According to PET-OMat-S (machine-learned potential), rhombohedral LiSc4Co2 (space group R-3m) has a compression modulus of 73 GPa. According to PBEsol, orthorhombic Nb2Pt5Al (space group Pmmm) has an average volume per atom of 15.4 Å³ per atom. At the SCAN+rVV10 level, trigonal In6TeSe2S3 (space group P3m1) shows a median photon energy hν for optical transitions of 4.523 eV. At the optB88-vdW level, tetragonal bismuth tetroxide (space group P42/mnm) (TiO2 (rutile) type input geometry) shows an average volume per atom of 16.4 Å³ per atom. Experiment gives BiO2 (P21/m) a volume of 23.80 Å³/atom (298 K, diffraction).